Calculations on Ca2Pd4Zn3Al3 (space group P6/mmm) with r2SCAN+rVV10 yield a mass per unit volume of 6.23 g/cc, an E_compound − E_competing phases of 28 meV per atom, an atomization energy per atom of 3.87 eV per atom and a DOS(EF) of 0.48 per eV per atom.
Calculations on rhombohedral Bi2Pd2Li3 (space group R3m) with DFT (PBEsol) yield a net magnetization of 0.00 μ_B/atom.
With r2SCAN+rVV10, we obtain for Mo2Te3Se (space group P3m1) a net magnetization of 0.00 μ_B/atom.
Calculations on cubic AgSbSe2 (space group Fd-3m) with r2SCAN with spin-orbit coupling yield a valence-band-edge spin splitting calculated with r²SCAN of 0.000 meV, a r2SCAN Rashba coefficient αR at the valence band maximum of 0.00 eV Å, a r2SCAN spin splitting at the conduction band minimum of 0.000 meV, a r2SCAN Rashba coefficient αR at the CBM of 0.00 eV Å and a r2SCAN VBM valley splitting of 0.000 meV.
With PBEsol with the coupling to phonons, we obtain for cubic SnPtMgLi (space group F-43m) an electronic heat capacity coefficient γel of 3.36 mJ/(mol K²).
Calculations on monoclinic CuSi2P3 (space group Cc) with a calculation of effective masses (r2SCAN on HSE06's structure, without spin-orbit coupling) yield a hole effective mass in the lightest direction of 0.28 m_0, a hole effective mass in the heaviest direction of 6.82 m_0, a vertical energy spacing from the valence band edge to the next band below of 0.88 eV, a closest approach in energy of the next band to the lowest conduction band in the vicinity of the CBM of 0.69 eV, a minimum splitting between the top two valence bands near the VBM of 0.23 eV and an abs(Ec↑ − Ec↓) of 0.00 eV.
Calculations on tetragonal In2Ba3O6 (space group I4/mmm) with r2SCAN with independent particles and G0W0's gap yield a high-frequency dielectric constant ε∞ in the independent-particle approximation of 3.90.
Calculations on orthorhombic Cs3H3S2 (space group Amm2) with DFT (r2SCAN) yield a theoretical direct band gap of 3.79 eV.
Calculations on NaPt2Se3 (space group R-3m) with r2SCAN, on the structure from r2SCAN+rVV10 yield a r2SCAN electronic dielectric constant ε∞ of 10.69.
Calculations on tetragonal MnF4 (space group I41/a) with r2SCAN+U (remark: the magnetic order is undecided) yield a largest atom-resolved magnetic moment of 2.36 μB, a net magnetization of 0.00 T and an E(lowest non-FM order) − E(FM) of 0.0 meV per magnetic atom.
With hybrid DFT (HSE06), we obtain for tetragonal SrLi4N2 (space group I41/amd) a theoretical direct band gap of 2.08 eV.
Calculations on antifluorite Rb2Te (space group Fm-3m) with a fit to the RPA's screening (on r2SCAN's bands) yield a range-separation parameter μ of 1.04 Å⁻¹.
With r2SCAN+rVV10, we obtain for Pd2SeI2 (space group I-4m2) an E_f of -0.24 eV per atom.
Calculations on cubic CoAg2LiF6 (space group Fm-3m) (without spin polarization) with r2SCAN+U yield a cell volume per atom of 11.2 Å^3/atom.
Calculations on triclinic GaHgF4 (space group P-1) with r2SCAN, on the structure from HSE06 yield a r2SCAN electronic dielectric constant ε∞ of 2.58.
Calculations on rhombohedral TlSbO3 (space group R-3) with hybrid DFT (HSE06) yield a theoretical bandgap energy of 3.20 eV.
Calculations on RbB3O5 (space group C2/c) with DFT (r2SCAN) yield an electronic dielectric permittivity εel (r2SCAN meta-GGA) of 2.59.
Calculations on Ba2Au2Te (space group R-3m) with r2SCAN+rVV10 yield an E_f of -1.26 eV per atom.
With DFT (r2SCAN), we obtain for hexagonal RhCa3N3 (space group P63/m) an E_f of -0.74 eV per atom.
Calculations on rhombohedral Ga2CaAs2O7 (space group R32) with hybrid DFT (HSE06) yield an E_f of -1.89 eV per atom.
Calculations on hexagonal TaP (space group P-6m2) with DFT (PBEsol) yield an electrical resistivity at 300 K of 17.7 uOhm cm. As measured, TaP (I41md) has a resistivity of 77.98 μΩ cm (single crystal, in the basal plane, 300 K, dc transport in a PPMS).
Calculations on Pr3Al5O12 (space group Ia-3d) with DFT (r2SCAN) yield a cell volume per atom of 11.7 Å^3/atom.
With DFT (r2SCAN), we obtain for Li2CaSi (space group Pmmn) a highest Γ-point phonon frequency without LO–TO splitting of 417 cm-1, a frequency of the lowest-lying optical mode of 115 cm-1 and a r.m.s. frequency √⟨ω²⟩ of the vibrational modes of 261 cm-1.
Calculations on LiSnP (space group R-3m) with r2SCAN+rVV10 yield a cell volume per atom of 20.4 Å^3/atom.